Computed values

* monoclinic Ti2V2SiC2 in C2/m: DFT-PBEsol volume per atom 13.0 Å³ per atom
* tetragonal Ta-Nb-W-Mo compound Ta2NbW2Mo in I4mm: DFT (r2SCAN) volume per atom 16.8 Å³ per atom
* hexagonal Sc-Au-Sn compound ScAuSn in P63mc: r²SCAN+D3(BJ)-ATM volume per atom 21.2 Å³ per atom; vs lab value: ScAuSn (F-43m): volume = 22.04 Å³/atom (diffraction)
* hexagonal cadmium zinc sulfide (Cd2ZnS3) in P63mc: DFT-PBEsol volume per atom 22.8 Å³ per atom
* orthorhombic ordered YTe0.25S0.75 in Cmmm: DFT (r2SCAN) volume per atom 23.2 Å³ per atom
* hexagonal W3S2Se4 in P-6m2: r²SCAN+rVV10 volume per atom 20.4 Å³ per atom
* tetragonal Cs2TeI4 in I4/mmm: DFT (r2SCAN) volume per atom 54.0 Å³ per atom
* triclinic MgGaAlSe3Te in P1: DFT-PBEsol volume per atom 26.7 Å³ per atom